DFT results

| Compound | Symmetry | Case | Method | Remark | Result | experiment |
|---|---|---|---|---|---|---|
| MgCd7S5Se3 | P3m1 | - | SevenNet-0 (machine-learned potential) | - | elastic constant C44 12.34 GPa; Poisson's ratio (Hill average) 0.366; longitudinal speed of sound in a polycrystal 3.813 km/s; transverse speed of sound in a polycrystal 1.751 km/s; elastic Debye temperature 195.2 K | - |
| Pt2Ni3Ge4 | P3m1 | - | MACE-MPA-0 (machine-learned potential) | - | elastic constant C44 45.51 GPa; Poisson's ratio (Hill average) 0.356; longitudinal speed of sound in a polycrystal 4.388 km/s; transverse speed of sound in a polycrystal 2.073 km/s; elastic Debye temperature 280.5 K | - |
| B1 hafnium(III) nitride | - | - | PBEsol | - | elastic constant C44 126.3 GPa; Poisson's ratio (Hill average) 0.254; longitudinal speed of sound in a polycrystal 6.090 km/s; transverse speed of sound in a polycrystal 3.496 km/s; elastic Debye temperature 514.9 K | C44 = 150 GPa (295 K, neutron scattering), Poisson's ratio = 0.25 (cubic), Debye temperature = 291 K (NaCl type, 298 K, diffraction, X-ray Debye-Waller factors) |
| tetragonal CdZnHfSe₄ | I4̄ | - | PET-OMat-S (machine-learned potential) | - | elastic constant C44 16.37 GPa; Poisson's ratio (Hill average) 0.275; longitudinal speed of sound in a polycrystal 2.673 km/s; transverse speed of sound in a polycrystal 1.490 km/s; elastic Debye temperature 160.6 K | - |
| tetragonal AgAl₃As₂Se₂ | P4̄m2 | - | PET-OMat-S (machine-learned potential) | - | elastic constant C44 31.58 GPa; Poisson's ratio (Hill average) 0.297; longitudinal speed of sound in a polycrystal 4.708 km/s; transverse speed of sound in a polycrystal 2.531 km/s; elastic Debye temperature 289.8 K | - |
| trigonal Ge₂Sn₃S₆Se₄ | P3m1 | - | PET-OMat-S+D3(BJ) (machine-learned potential) | - | elastic constant C44 9.38 GPa; Poisson's ratio (Hill average) 0.301 | - |
| rhombohedral WPd₄ | R3̄m | - | PET-OMat-S (machine-learned potential) | - | elastic constant C44 54.86 GPa; Poisson's ratio (Hill average) 0.365; longitudinal speed of sound in a polycrystal 4.435 km/s; transverse speed of sound in a polycrystal 2.043 km/s; elastic Debye temperature 275.4 K | - |
| tetragonal FePt₄PdP | P4/mmm | - | SevenNet-0 (machine-learned potential) | - | elastic constant C44 48.59 GPa; Poisson's ratio (Hill average) 0.383; longitudinal speed of sound in a polycrystal 4.194 km/s; transverse speed of sound in a polycrystal 1.829 km/s; elastic Debye temperature 248.7 K | - |
| TaFe4Au | F-43m | - | PBEsol | - | elastic constant C44 127.3 GPa; largest spin moment on one atom 1.710 μB; Poisson's ratio (Hill average) 0.288; longitudinal speed of sound in a polycrystal 5.497 km/s; transverse speed of sound in a polycrystal 2.997 km/s; elastic Debye temperature 428.7 K | - |
| Li2CdIn | Fm-3m | - | LDA | - | elastic constant C44 53.22 GPa; Poisson's ratio (Hill average) 0.239 | - |
| cubic Co₃AgAl₄ | Im3̄m | - | PBEsol | - | elastic constant C44 122.3 GPa; largest spin moment on one atom 0.407 μB; Poisson's ratio (Hill average) 0.300; longitudinal speed of sound in a polycrystal 6.405 km/s; transverse speed of sound in a polycrystal 3.421 km/s; elastic Debye temperature 491.3 K | - |
| trigonal K₂NiCoH₆ | P3̄m1 | - | MACE-MPA-0 (machine-learned potential) | - | elastic constant C44 5.33 GPa; Poisson's ratio (Hill average) 0.285; longitudinal speed of sound in a polycrystal 4.406 km/s; transverse speed of sound in a polycrystal 2.416 km/s; elastic Debye temperature 344.4 K | - |
| Mn3Co5Ni2 | P3m1 | - | PET-OMat-S (machine-learned potential) | - | elastic constant C44 89.02 GPa; Poisson's ratio (Hill average) 0.178; longitudinal speed of sound in a polycrystal 5.404 km/s; transverse speed of sound in a polycrystal 3.381 km/s; elastic Debye temperature 503.9 K | - |
| cubic TaMoNiAl | F4̄3m | - | SOGGA | - | elastic constant C44 79.42 GPa; Poisson's ratio (Hill average) 0.335; longitudinal speed of sound in a polycrystal 5.390 km/s; transverse speed of sound in a polycrystal 2.688 km/s; elastic Debye temperature 369.3 K | - |
| tetragonal Ag₅SnSb | P4/mmm | - | SevenNet-0 (machine-learned potential) | doubtful: it relaxed to a cell whose proportions differ from the given one's by over 8% | elastic constant C44 16.50 GPa; Poisson's ratio (Hill average) 0.407; longitudinal speed of sound in a polycrystal 3.171 km/s; transverse speed of sound in a polycrystal 1.255 km/s; elastic Debye temperature 152.4 K | - |
| tetragonal Ti₂Rh₂In | P4/mbm | - | MACE-MPA-0 (machine-learned potential) | - | elastic constant C44 51.08 GPa; Poisson's ratio (Hill average) 0.328; longitudinal speed of sound in a polycrystal 5.152 km/s; transverse speed of sound in a polycrystal 2.610 km/s; elastic Debye temperature 342.5 K | - |
| TaPd7 | I4/mmm | - | EAM (force field) | - | elastic constant C44 70.96 GPa; Poisson's ratio (Hill average) 0.418; longitudinal speed of sound in a polycrystal 4.136 km/s; transverse speed of sound in a polycrystal 1.549 km/s; elastic Debye temperature 211.4 K | - |
| cubic ScPtCuSn | F4̄3m | - | PBEsol | - | elastic constant C44 68.28 GPa; Poisson's ratio (Hill average) 0.408 | - |
| hexagonal Mg₄Pt₂GaSn | P6̄m2 | - | MACE-MPA-0 (machine-learned potential) | - | elastic constant C44 35.50 GPa; Poisson's ratio (Hill average) 0.316; longitudinal speed of sound in a polycrystal 4.190 km/s; transverse speed of sound in a polycrystal 2.172 km/s; elastic Debye temperature 271.4 K | - |
| tetragonal KCuH₃ | I4/mmm | - | r²SCAN | - | elastic constant C44 25.98 GPa; shear modulus (Hill average) 10.30 GPa; Young's modulus (Hill average) 26.65 GPa; Poisson's ratio (Hill average) 0.293; longitudinal speed of sound in a polycrystal 3.446 km/s; transverse speed of sound in a polycrystal 1.863 km/s | - |
| AgLi2LaBi2 | P-3m1 | - | optB88-vdW | - | elastic constant C44 19.00 GPa; Poisson's ratio (Hill average) 0.310; longitudinal speed of sound in a polycrystal 3.033 km/s; transverse speed of sound in a polycrystal 1.591 km/s; elastic Debye temperature 182.6 K | - |
| AgIn5 | I4/mcm | - | PBEsol | - | elastic constant C44 4.60 GPa; Poisson's ratio (Hill average) 0.406; longitudinal speed of sound in a polycrystal 2.867 km/s; transverse speed of sound in a polycrystal 1.139 km/s; elastic Debye temperature 132.8 K | - |
| rhombohedral Cu₂In₂SnSb | R3m | - | r²SCAN | - | elastic constant C44 20.88 GPa; Poisson's ratio (Hill average) 0.375; longitudinal speed of sound in a polycrystal 3.585 km/s; transverse speed of sound in a polycrystal 1.604 km/s; elastic Debye temperature 193.0 K | - |
| FeCo2Ni | P4/mmm | - | MACE-MPA-0 (machine-learned potential) | - | elastic constant C44 118.2 GPa; Poisson's ratio (Hill average) 0.303; longitudinal speed of sound in a polycrystal 5.715 km/s; transverse speed of sound in a polycrystal 3.036 km/s; elastic Debye temperature 450.6 K | - |
| Cr2CdC | R3m | on the lattice of Cr2AlC | MACE-MPA-0 (machine-learned potential) | - | elastic constant C44 115.6 GPa; Poisson's ratio (Hill average) 0.340; longitudinal speed of sound in a polycrystal 7.297 km/s; transverse speed of sound in a polycrystal 3.591 km/s; elastic Debye temperature 538.7 K | - |
| tetragonal Ta₃Nb₂Rh | P4/mmm | - | SevenNet-l3i5 (machine-learned potential) | - | elastic constant C44 38.81 GPa; Poisson's ratio (Hill average) 0.414; longitudinal speed of sound in a polycrystal 4.467 km/s; transverse speed of sound in a polycrystal 1.711 km/s; elastic Debye temperature 222.1 K | - |
| rhombohedral Zr₅Al₂C₃ | R3̄m | - | MACE-MPA-0 (machine-learned potential) | - | elastic constant C44 100.9 GPa; Poisson's ratio (Hill average) 0.236; longitudinal speed of sound in a polycrystal 7.218 km/s; transverse speed of sound in a polycrystal 4.242 km/s; elastic Debye temperature 550.0 K | - |
| rhombohedral Ag₃TaS₃Te | R3m | - | MACE-MPA-0 (machine-learned potential) | - | elastic constant C44 10.48 GPa; Poisson's ratio (Hill average) 0.283; longitudinal speed of sound in a polycrystal 2.544 km/s; transverse speed of sound in a polycrystal 1.400 km/s; elastic Debye temperature 148.6 K | - |
| Ga4As3Sb | P-4m2 | - | PBEsol | - | elastic constant C44 46.43 GPa; Poisson's ratio (Hill average) 0.258; Vickers hardness (empirical estimate) 5.567 GPa; longitudinal speed of sound in a polycrystal 4.604 km/s; transverse speed of sound in a polycrystal 2.629 km/s; elastic Debye temperature 300.1 K | - |
| VIr4Fe3 | I4/mmm | - | PET-OMat-S (machine-learned potential) | not the ground state; doubtful: it relaxed to a cell whose proportions differ from the given one's by over 8% | elastic constant C44 164.5 GPa; Poisson's ratio (Hill average) 0.173; longitudinal speed of sound in a polycrystal 4.617 km/s; transverse speed of sound in a polycrystal 2.903 km/s; elastic Debye temperature 402.4 K | - |
| tetragonal Mn₃Au₅ | P4/mmm | - | PET-OMat-S (machine-learned potential) | - | elastic constant C44 58.86 GPa; Poisson's ratio (Hill average) 0.407 | - |
| W2IrPtNi2 | P4mm | on the lattice of W2CoPtNi2 | r²SCAN | - | elastic constant C44 174.3 GPa; Poisson's ratio (Hill average) 0.332; longitudinal speed of sound in a polycrystal 5.301 km/s; transverse speed of sound in a polycrystal 2.658 km/s; elastic Debye temperature 376.1 K | - |